Calculated properties

At the PBE level, TeSeO6 (P21/c) shows an E<sub>mix</sub> (ref. TeO<sub>3</sub> and SeO<sub>3</sub>, both Pnma) of 6.979 meV/atom.
At the HSE06@PBE level, a (001) slab of potassium sodium telluride KNaTe (Pnma) (slab thickness = 9.4 Å) shows an electron affinity (EA) of 1.5 eV.
At the PBE level, a 2D sheet of Mo<sub>3</sub>Se<sub>5</sub>S (remark: doubtful: the cell and its end members may not have kept one structure) shows an E<sub>mix</sub> (reference: MoSe<sub>2</sub> and MoS<sub>2</sub> sheets of the same type) of 0.033 meV/atom.
According to HSE06@PBE, alpha-GeSe (Pnma) has a calculated bandgap of 1.1 eV. As measured, it has a band gap of 1.2 eV (optical).